1. Al3As2Sb [P-3m1]: DFT (r2SCAN) density of electronic states g(E) within roughly 0.2 eV on either side of the Fermi level 0.292 states/eV per atom
2. Hf4CuAg3Ge8 [I-42m]: DFT-PBEsol average volume per atom 17 Å3/atom
3. ReO3 [P6/mmm]: MACE-MPA-0 (machine-learned potential) average volume per atom 11 Å3/atom [expt.: ReO3 (Pm-3m): volume 13.02 Å³/atom (diffraction)]
4. CO2 [P4_2/mnm]: DD-r2SCANH calculated E_gap 11.9 eV
5. Mo3VSe4Te4 [Pm]: r2SCAN+rVV10 lattice constant a 5.935 Å, lattice parameter b 3.432 Å, length of lattice vector c 13.74 Å, density 6.919 g/cm3, average nearest-neighbor distance ⟨dNN⟩ 2.574 Å, conventional unit cell angle β 92.37 °
6. Pb3Sn3S2Te4 [P4mm]: DFT (LDA) calculated E_gap 0.0 eV
7. Ga3Al2P2Sb3 [I-4m2]: DFT (r2SCAN) calculated lowest direct band-gap energy E_dir 0.556 eV
8. MnPt2Ni5 [Cmmm]: SCAN (remark: doubtful: it includes the strain energy of another functional's geometry) heat of formation -0.3 eV/atom
9. Ti3Re8Al [P3m1]: DFT (r2SCAN) (remark: doubtful: the average over energy may be far from the value at the Fermi level itself, and can even change the other way) density of electronic states g(E) within roughly 0.4 eV on either side of the Fermi level 0.755 states/eV per atom
10. C16H11BrO [P1]: HSE06+D3 average volume per atom 11 Å3/atom
11. full-Heusler Co2FeGa: hybrid DFT (HSE06) C44 103.8 GPa, largest single-site spin moment (m_max) 3.217 μ_B, Poisson's ratio (Voigt–Reuss–Hill average) 0.230, polycrystalline longitudinal sound velocity 4.692 km/s, transverse wave speed cT in a polycrystalline solid 2.778 km/s, ΘD (elastic) 400.5 K
12. Sn3SiS4Se4 [P2/m], under biaxial strain of +0.75% in the (100) plane: HSE06+D3 lattice constant a 6.287 Å, lattice parameter b 3.676 Å, length of lattice vector c 12.65 Å, density 4.704 g/cm3, average nearest-neighbor distance ⟨dNN⟩ 2.513 Å, minimum first-shell coordination distance d_min of S 2.309 Å
13. BaOsF6 [R-3]: hybrid DFT (HSE06) average volume per atom 15 Å3/atom
14. V2Cu3Ni3 [Pmmm]: DFT (r2SCAN) average volume per atom 12 Å3/atom
15. Hf2SnS2Se4 [P3m1], at 2 GPa: OFR2 harmonic mean of the directional hole effective masses 0.286 m0
16. IrMn [P4/mmm], under +3.6% shear between [110] and [001]: rVV10 density of electronic states g(E) within roughly 0.4 eV on either side of the Fermi level 1.047 states/eV per atom, energy relative to the unstrained structure 10.94 meV atom⁻¹, shearing stress 7.209 GPa